Computed values

SrGd2NiO5 [Immm], on the lattice of BaGd2NiO5 by BEEF-vdW -> maximum spin magnetic moment on a single atom 6.760 μ_B
C3H20N4S10 [Fmm2] by LDA -> computed direct band gap 1.554 eV
PuSb [Fm-3m], +2.25% biaxial strain in the (001) plane by r2SCAN -> density of electronic states g(E) within roughly 0.2 eV on either side of the Fermi level 1.348 states/eV per atom, average electron speed at the Fermi level 1.529 10⁵ m/s, spin polarisation of the electronic states near the Fermi level 97.84 %, maximum spin magnetic moment on a single atom 4.950 μ_B, strain energy -10.80 meV/atom, avg. in-plane stress (+ = tension) 2.873 GPa; vs observed: unstrained PuSb (Fm-3m): ordered moment 0.63 μB (for Pu)
Mn3Fe3PtCo [P4mm] by r2SCAN -> ρ_calc 9.056 g/cm^3, mean NN distance 2.621 Å, length of lattice vector a 3.707 Å, c lattice constant 7.825 Å, average Co-site bond length (12 nearest neighbors) 2.661 Å
Be2CuScTe4 [Ama2] by HSE06 -> ρ_calc 4.992 g/cm^3, mean NN distance 2.497 Å, length of lattice vector a 8.525 Å, lattice parameter b 8.532 Å, c lattice constant 11.65 Å
ZrGeSeTe3 [Cmc21] by PET-OMat-S+D3(BJ) (machine-learned potential) -> E_form -0.61 eV per atom
C7H9NO2S [P1], at a pressure of 3 GPa by rVV10 (remark: doubtful: the cell isn't fully relaxed) -> cell volume per atom 8.3 Å³/atom; vs observed: C7H9NO2S (P1) at ambient pressure: volume 10.14 Å³/atom (295 K, diffraction)
NiTe2 [P63/mmc] by vdW-DF3-opt2 -> density of electronic states g(E) within roughly 0.2 eV on either side of the Fermi level 0.554 states/eV per atom
TaWSSe3 [P-3m1], at a pressure of 2 GPa by rev-vdW-DF2 -> computed band gap E_g 0.00 eV
Ag4Cd5Al [P4/mmm] by r2SCAN -> ρ_calc 8.956 g/cm^3, mean NN distance 2.948 Å, length of lattice vector a 3.082 Å, c lattice constant 19.92 Å, average Cd-site bond length (12 nearest neighbors) 2.996 Å
SrZn3Ga [I4mm], +1.5% biaxial strain in the (110) plane, other dimensions held by WC -> computed band gap E_g 0.00 eV
BaSrRhGe [R3m] by PBEsol -> E_form -0.51 eV per atom